Simulation summary

When Mo6AlGe in Pm-3 is calculated with MS1, the volume is 15.0 Å³/atom. We ran PET-OMat-S (machine-learned potential) on In₂Mg₆La in P4/mmm and found that its volume is 25.3 Å³/atom. When Mo₂Ti in Fd3̄m is calculated with hybrid DFT (HSE06), the volume is 16.5 Å³/atom. We ran hybrid DFT (HSE06) on Al₃ZnSc₂ in P6₃/mmc and found that its volume is 17.8 Å³/atom. We ran AFQMC on beryllium monoxide in F4̄3m and found that its volume is 6.9 Å³/atom. Experimentally, BeO (P63mc) has a volume of 6.90 Å³/atom (diffraction). We ran PET-OMAD-S (machine-learned potential) on Sc₃GeTe₂ in P3̄m1 and found that its volume is 23.2 Å³/atom. When InPt₂Y₂ in Immm is calculated with r2SCAN+D3(BJ), the volume is 21.6 Å³/atom. When NiCu₅Pt₂ in I4/mmm (+2% (100) biaxial strain) is calculated with HSEsol, the volume is 12.5 Å³/atom. We ran hybrid DFT (HSE06) on TaLaBa₂O₆ in R3̄ (+2.4% (101̄0) biaxial strain) and found that its volume is 16.4 Å³/atom. When AgCuAu₂Sc₂ in I4/mmm is calculated with optB86b-vdW, the volume is 17.5 Å³/atom. When Ga₄HgP₄Se in R3m is calculated with DFT (PBEsol), the volume is 21.5 Å³/atom. We ran HSE12s on CuGePSe in R3m and found that its volume is 20.5 Å³/atom.